Calculations on Ba1 Bi2 V1 (space group No. 139) with PBE yield an electronic density of states near the Fermi level (within about 0.2 eV) of 0.830 states/eV per atom and a highest spin moment of any atom of 2.057 μ_B.
Calculations on Pd4GeSi (space group C2/m) (-3.6% biaxial strain in the (001) plane, other dimensions held) with PBEsol yield an electronic density of states near the Fermi level (within about 0.2 eV) of 0.313 states/eV per atom, an energy relative to the unstrained structure of 53.14 meV/atom and a ⟨σ∥⟩ (tension positive) of -16.49 GPa.
Calculations on C1 Ga1 (space group No. 194) (in the NbC lattice) with PBE yield an electronic density of states near the Fermi level (within about 0.2 eV) of 0.475 states/eV per atom and a ⟨vF⟩ of 6.058 10⁵ m/s.
Calculations on B2 YZn (space group Pm-3m) with WC yield an electronic density of states near the Fermi level (within about 0.2 eV) of 1.138 states/eV per atom, a ⟨vF⟩ of 2.925 10⁵ m/s, a GH of 35.08 GPa, an E_VRH of 89.72 GPa, a single-crystal elastic constant C11 of 97.91 GPa and a single-crystal elastic constant C12 of 52.41 GPa. Experiment gives YZn (Pm-3m) a C11 of 99.7 GPa (single crystal, single-crystal measurement) and a C12 of 46.5 GPa (single crystal, single-crystal measurement).
Calculations on Al3 N4 W1 (space group No. 187) with PBEsol yield an electronic density of states near the Fermi level (within about 0.2 eV) of 0.229 states/eV per atom.
Calculations on Ga2NP (space group R3m) with r2SCAN yield an electronic density of states near the Fermi level (within about 0.2 eV) of 0.061 states/eV per atom.
With PW91, we obtain for NbPI (space group P-6m2) an electronic density of states near the Fermi level (within about 0.2 eV) of 0.929 states/eV per atom.
With LDA (VWN), we obtain for rock-salt nickel oxide ((001)-plane biaxial strain: +2.4%) (remark: not the ground state; doubtful) an electronic density of states near the Fermi level (within about 0.2 eV) of 1.020 states/eV per atom, a ⟨vF⟩ of 3.869 10⁵ m/s and a highest spin moment of any atom of 0.001 μ_B. As measured, unstrained NiO (Fm-3m) has an ordered moment of 2 μB (for Ni, bulk).